{"compound": "tetragonal K2Na2Mg3H10", "space_group": "I4/mmm, no. 139", "method": "DFT-r2SCAN", "mean atomic volume [Å³/atom]": 12.8}
{"compound": "tetragonal Ti2CuAl5", "space_group": "P4/mmm, no. 123", "method": "DFT-r2SCAN", "mean atomic volume [Å³/atom]": 14.9}
{"compound": "NdPtSn", "space_group": "Pnma", "method": "DFT-r2SCAN", "mean atomic volume [Å³/atom]": 23.2}
{"compound": "KLi2(OH)3", "space_group": "P21/m", "method": "r2SCAN+rVV10", "mean atomic volume [Å³/atom]": 9.2}
{"compound": "tetragonal ThSiTe", "space_group": "P4/nmm, no. 129", "method": "r2SCAN+D4", "mean atomic volume [Å³/atom]": 26.8}
{"compound": "Ni6Co3S8", "space_group": "R-3m", "method": "DFT-PBE", "mean atomic volume [Å³/atom]": 14.5}
{"compound": "hexagonal Ca3GaN3", "space_group": "P6_3/m, no. 176", "method": "DFT-r2SCAN", "mean atomic volume [Å³/atom]": 16.0}
{"compound": "hexagonal AcIr3In2", "space_group": "P6/mmm, no. 191", "method": "DFT-PBE", "mean atomic volume [Å³/atom]": 21.0}
{"compound": "tetragonal TmAgS2", "space_group": "I4_1md, no. 109", "method": "DFT-r2SCAN", "mean atomic volume [Å³/atom]": 21.3}
{"compound": "orthorhombic calcium metaborate", "space_group": "Pbcn, no. 60", "method": "DFT-r2SCAN", "mean atomic volume [Å³/atom]": 11.0, "lab value": "volume = 10.98 Å³/atom (diffraction)"}
{"compound": "double perovskite Ba2SmSbO6", "method": "DFT-r2SCAN", "mean atomic volume [Å³/atom]": 15.6, "lab value": "volume = 15.37 Å³/atom (diffraction)"}
{"compound": "CoSn-type PtTl", "method": "DFT-r2SCAN", "mean atomic volume [Å³/atom]": 21.9}
{"compound": "Na2BaSnTe4", "space_group": "I-42m", "method": "r2SCAN+rVV10", "mean atomic volume [Å³/atom]": 33.3}
{"compound": "hexagonal BaTh2Si6", "space_group": "P6/mmm, no. 191", "method": "r2SCAN+rVV10", "mean atomic volume [Å³/atom]": 21.8}
{"compound": "tetragonal Hf2PdBi2", "space_group": "I4/mmm, no. 139", "method": "DFT-r2SCAN", "mean atomic volume [Å³/atom]": 24.9}
{"compound": "tetragonal MgMo2Ga4", "space_group": "I4/mmm, no. 139", "method": "DFT-r2SCAN", "mean atomic volume [Å³/atom]": 16.2}
{"compound": "orthorhombic OsIr", "space_group": "Pmma, no. 51", "method": "DFT-r2SCAN", "mean atomic volume [Å³/atom]": 14.1}
{"compound": "Ti3N2S", "space_group": "P4/nmm", "method": "DFT-r2SCAN", "mean atomic volume [Å³/atom]": 11.8}
{"compound": "monoclinic ordered Cs0.5Li0.5F", "space_group": "C2/c, no. 15", "method": "DFT-r2SCAN", "mean atomic volume [Å³/atom]": 17.7, "lab value": "volume = 17.88 Å³/atom (diffraction)"}
{"compound": "cubic Pt2BeZn", "space_group": "Fm-3m, no. 225", "method": "DFT-PBE", "mean atomic volume [Å³/atom]": 13.2}
{"compound": "tetragonal LaRuGe3", "space_group": "I4mm, no. 107", "method": "r2SCAN+rVV10", "mean atomic volume [Å³/atom]": 19.7}
{"compound": "monoclinic CuTaTe2", "space_group": "P2_1/m, no. 11", "method": "r2SCAN+rVV10", "mean atomic volume [Å³/atom]": 22.4}
{"compound": "tetragonal Ra2BaTiO5", "space_group": "P4/mmm, no. 123", "method": "DFT-r2SCAN", "mean atomic volume [Å³/atom]": 17.5}
{"compound": "hexagonal CaCuSi", "space_group": "P6_3/mmc, no. 194", "method": "DFT-r2SCAN", "mean atomic volume [Å³/atom]": 20.1}
{"compound": "Ta2NbBi", "space_group": "P4/mmm", "method": "r2SCAN+rVV10", "mean atomic volume [Å³/atom]": 21.5}
{"compound": "BiSbS3", "space_group": "Pnma", "method": "DFT-r2SCAN", "mean atomic volume [Å³/atom]": 26.1}
{"compound": "orthorhombic BaAu2O4", "space_group": "Cmmm, no. 65", "method": "r2SCAN+rVV10", "mean atomic volume [Å³/atom]": 17.1, "lab value": "BaAu2O4 (I41/a): volume = 15.14 Å³/atom (diffraction)"}
{"compound": "tetragonal Rb3Sr2Pd6Ge6", "space_group": "I4/mmm, no. 139", "method": "r2SCAN+rVV10", "mean atomic volume [Å³/atom]": 28.0}
{"compound": "tetragonal LaBiOSe2", "space_group": "P4/nmm, no. 129", "method": "r2SCAN+rVV10", "mean atomic volume [Å³/atom]": 24.9}
{"compound": "Sr2PbHf2O7", "space_group": "I4/mmm", "method": "DFT-r2SCAN", "mean atomic volume [Å³/atom]": 14.8}
{"compound": "U2O2TeS", "space_group": "P4mm", "method": "DFT-r2SCAN", "mean atomic volume [Å³/atom]": 19.4}
{"compound": "TbSeS", "space_group": "P21/c", "method": "DFT-r2SCAN", "mean atomic volume [Å³/atom]": 21.7}